1. HgTaF6 (P-1, No. 2): DD-r2SCANH with spin-orbit coupling theoretical band gap 6.90 eV
2. RbLiGa2Te4 (P31, No. 144): HSE theoretical band gap 2.18 eV
3. lithium cobalt(II) phosphate (Pnma, No. 62): HSE theoretical band gap 4.57 eV; vs measured: optical gap = 4.6 eV (powder, main absorption edge in diffuse reflectance)
4. VAu5BeSb3 (Pmma): r2SCAN+rVV10 theoretical band gap 0.00 eV
5. SrBC2 (P21/c, No. 14): HSE theoretical band gap 1.24 eV
6. LaCr3As3 (P21/m): HSE06+D3 theoretical band gap 0.00 eV
7. In4C4PH12ClF12 (Cm, No. 8): r²SCAN theoretical band gap 2.83 eV
8. TiP2S6 (Fdd2, No. 43): HSE theoretical band gap 2.38 eV
9. ordered Cr2Se1.5S1.5 (Cmc21, No. 36): HSE theoretical band gap 0.89 eV
10. B2O3 (R3): HSE theoretical band gap 8.21 eV; vs measured: B2O3 (α, hexagonal, P3121): band gap = 9.0 eV
11. CuFe(BO3)2 (R-3): r2SCANh theoretical band gap 1.72 eV
12. Fe3TiO6 (C2/m, No. 12): r2SCAN+U theoretical band gap 1.37 eV
13. Th5Ir2Pt2Cd (P2/m): HSE theoretical band gap 0.00 eV
14. BaMgAsF (P4/nmm, No. 129): r2SCAN+rVV10 theoretical band gap 1.93 eV
15. ordered KTe0.5Se1.5 (P21/c, No. 14): G0W0 with spin-orbit coupling theoretical band gap 3.11 eV
16. BaCaGa4O8 (Imm2): an optimally tuned hybrid with spin-orbit coupling theoretical band gap 6.00 eV